- rhombohedral BrCsF2 [R-3m], lattice fixed to that of CsClF2: HSE06 (remark: doubtful: it relaxed to a cell whose proportions differ from the given one's by over 8%) theoretical bandgap energy 5.0 eV
- orthorhombic CLiN [Pnma]: DD-r2SCANH theoretical bandgap energy 10.4 eV
- C20H16Br2 [P-1], -1.6% biaxial strain in the (001) plane: DSH theoretical bandgap energy 5.5 eV
- CaMgMn4O10 [Amm2]: PBEsol (remark: not the ground state) theoretical bandgap energy 0.0 eV
- NiAs-type MgTe [P6_3/mmc], +1.5% isotropic strain within the (0001) plane: HSE06 theoretical bandgap energy 1.3 eV; vs measured: unstrained MgTe (phase not stated): band gap = 3.5 eV (approximate)
- hexagonal MoS4Ta [P-6m2]: rev-vdW-DF2 theoretical bandgap energy 0.0 eV
- orthorhombic C4H6N2Te2Si [Pmmn], pressure: 1 GPa: HSE06+D3 theoretical bandgap energy 3.4 eV
- C49 Si2Zr, pressure: 20 GPa: mTASK theoretical bandgap energy 0.0 eV; vs measured: Si2Zr (Cmcm) at ambient pressure: band gap = 0 eV (metallic, no gap)
- trigonal Ge4Ir [P3_121], -1.5% isotropic strain within the (0001) plane: HSE06 theoretical bandgap energy 0.0 eV
- trigonal Al3As4Ga3P2 [P3m1]: mTASK theoretical bandgap energy 2.0 eV
- Nb2MoO8 [Cmm2], at 2.5 GPa: GW (G0W0@r2SCAN) theoretical bandgap energy 2.5 eV
- PbSi7C3Ge5 [R3m], at 12 GPa: HSE12 theoretical bandgap energy 0.0 eV
- monoclinic C7H8N2O2 [Cc]: HSEsol theoretical bandgap energy 2.7 eV; vs measured: optical gap = 2.49 eV (powder, diffuse reflectance)
- tetragonal Ba2Fe2O5 [P4/mmm], ++−− spin pattern: PBEsol theoretical bandgap energy 0.0 eV
- tetragonal GdMn2Si2 [I4/mmm], +0.8% isotropic strain within the (001) plane: PBEsol+DMFT (remark: 4f levels left out) theoretical bandgap energy 0.0 eV
- tetragonal CoGe2Zr [P4/nmm]: PBEsol+DMFT theoretical bandgap energy 0.0 eV